First-principles data

hexagonal MgEu9B20O41S2 [P63/m] was studied in PET-OMat, Reuss's bound at 300 K, on a structure that the potential relaxed and DFT didn't, where its bulk modulus equals 102 GPa.
Experimentally, Nb2CAs (P63/mmc) has a bulk modulus of 224 GPa (295 K, synchrotron X-ray diffraction in a diamond anvil cell to 41 GPa). Nb2CAs MAX phase was studied in LAK, where its bulk modulus equals 203 GPa.
As measured, Ga2ZnO4 (Fd-3m) has a bulk modulus of 233 GPa (spinel). spinel Ga2ZnO4 [Fd-3m] (r2SCAN-optimized structure) was studied in AFQMC, under hydrostatic pressure (remark: in a supercell of 14 atoms, carried to the infinite crystal by the RPA), where its bulk modulus equals 181 GPa.
Experimentally, Al (Fm-3m) has a bulk modulus of 75 GPa (pure, soft). Al was studied in r²SCAN+rVV10, where its bulk modulus equals 94 GPa.
Experiment gives BAs (F-43m) a bulk modulus of 142 GPa (cubic, single crystal). zincblende BAs was studied in optB88-vdW, where its bulk modulus equals 130 GPa.
Measurements on YbS (Fm-3m) find a bulk modulus of 72 GPa (powder, high-pressure X-ray diffraction). Within PBE+D3, NaCl-type YbS is found to have a bulk modulus of 69 GPa.
When PbTe (Fm-3m) is measured, the bulk modulus is 38.9 GPa (NaCl-type, 298 K, X-ray diffraction). Within vdW-DF2, rocksalt PbTe is found to have a bulk modulus of 33 GPa.
Within r²SCAN+rVV10, rhombohedral CuSiO3·H2O [R-3] is found to have a bulk modulus of 101 GPa.
NaLiHSiB3O8 [P21/c] was studied in PET-MAD, Reuss's bound at 300 K, on a structure that the potential relaxed and DFT didn't, where its bulk modulus equals 50 GPa.
Experimentally, Cr2MgO4 (Cmcm) has a bulk modulus of 185.4 GPa (with its pressure derivative fixed at 4, by x-ray diffraction under pressure). Within r²SCAN+D3, orthorhombic Cr2MgO4 [Cmcm] is found to have a bulk modulus of 210 GPa.
As measured, Mg (P63/mmc) has a bulk modulus of 36 GPa (hcp). hcp Mg was studied in r²SCAN+rVV10, where its bulk modulus equals 40 GPa.
In experiments on PbMg2 (Fm-3m), the bulk modulus is 38.6 GPa. Within DFT-r2SCAN, antifluorite PbMg2 is found to have a bulk modulus of 43 GPa.
Experiment gives NaBr (Fm-3m) a bulk modulus of 19.9 GPa (rocksalt, 293 K). Within RPBE, rocksalt NaBr is found to have a bulk modulus of 16 GPa.
In the lab, Cr2Ca3Si3O12 (Ia-3d) shows a bulk modulus of 164.2 GPa (polycrystal, 300 K, X-ray compression). cubic Cr2Ca3Si3O12 [Ia-3d] was studied in r²SCAN+U, where its bulk modulus equals 161 GPa.
When W (Im-3m) is measured, the bulk modulus is 311.5 GPa (273 K, adiabatic, from single-crystal elastic constants). W was studied in AM05, where its bulk modulus equals 330 GPa.
As measured, Bi2Te3 (R-3m) has a bulk modulus of 32.5 GPa (alpha, rhombohedral tetradymite). rhombohedral Bi2Te3 [R-3m] was studied in HSEsol, where its bulk modulus equals 29 GPa.
Li2B4O7 [I41cd] was studied in DFT-PBE, where its bulk modulus equals 40 GPa.
Experiment gives BaF2 (Fm-3m) a bulk modulus of 57.6 GPa. Within MS2, fluorite-type BaF2 is found to have a bulk modulus of 59 GPa.
Within B3LYP, C49 ZrSi2 is found to have a bulk modulus of 121 GPa.
Experiment gives YSb (Fm-3m) a bulk modulus of 66 GPa (NaCl type). rocksalt YSb [Fm-3m] was studied in SCAN, where its bulk modulus equals 61 GPa.
Experimentally, Co3O4 (Fd-3m) has a bulk modulus of 190.5 GPa (polycrystal, 295 K, resonant ultrasound spectroscopy). cubic Co3O4 [Fd-3m] was studied in r²SCAN+U, Reuss's bound at 300 K, where its bulk modulus equals 208 GPa.
In experiments on HoPO4 (I41/amd), the bulk modulus is 152 GPa (zircon, single crystal, 300 K, high-pressure single-crystal XRD). Within r²SCANh, xenotime HoPO4 is found to have a bulk modulus of 162 GPa.
When IrEuGe3 (I4mm) is measured, the bulk modulus is 101.4 GPa (powder, synchrotron XRD in neon). Within r²SCAN0, tetragonal IrEuGe3 [I4mm] is found to have a bulk modulus of 104 GPa.
In experiments on GdLiF4 (I41/a), the bulk modulus is 76 GPa (Birch-Murnaghan fit). scheelite GdLiF4 was studied in r²SCAN+rVV10, where its bulk modulus equals 87 GPa.
cubic Ni3Si [Pm-3m] was studied in r²SCAN0, where its bulk modulus equals 271 GPa.
In the lab, Fe3P (I-4) shows a bulk modulus of 162.1 GPa (single crystal, 300 K, single-crystal XRD in a diamond anvil cell with neon). Within DFT-PBE, tetragonal Fe3P [I-4] is found to have a bulk modulus of 184 GPa.
Measurements on ZnGeP2 (I-42d) find a bulk modulus of 79 GPa (energy-dispersive x-ray diffraction in a diamond anvil cell). Within MS2, chalcopyrite-type ZnGeP2 is found to have a bulk modulus of 88 GPa.
Experiment gives Fe2O3 (R-3c) a bulk modulus of 231 GPa (powder, X-ray diffraction under hydrostatic compression below 30 kbar). Within PBE0, alpha-Fe2O3 [R-3c] is found to have a bulk modulus of 221 GPa.
malayaite (SnCaSiO5) (r2SCAN-optimized structure) was studied in AFQMC, under hydrostatic pressure (remark: in a supercell of 16 atoms, carried to the infinite crystal by the RPA), where its bulk modulus equals 123 GPa.
In the lab, Fe5Eu3O12 (Ia-3d) shows a bulk modulus of 155 GPa (garnet, single crystal, 298 K, from single-crystal stiffnesses). Within BLYP, europium iron garnet (Fe5Eu3O12) is found to have a bulk modulus of 122 GPa.
Measurements on Ho (P63/mmc) find a bulk modulus of 39.7 GPa (298 K). Within LAK, hcp Ho [P63/mmc] is found to have a bulk modulus of 46 GPa.
As measured, Zn (P63/mmc) has a bulk modulus of 59.8 GPa (hcp, isothermal). Within LAK, Reuss's bound, as under hydrostatic pressure, hcp Zn [P63/mmc] is found to have a bulk modulus of 73 GPa.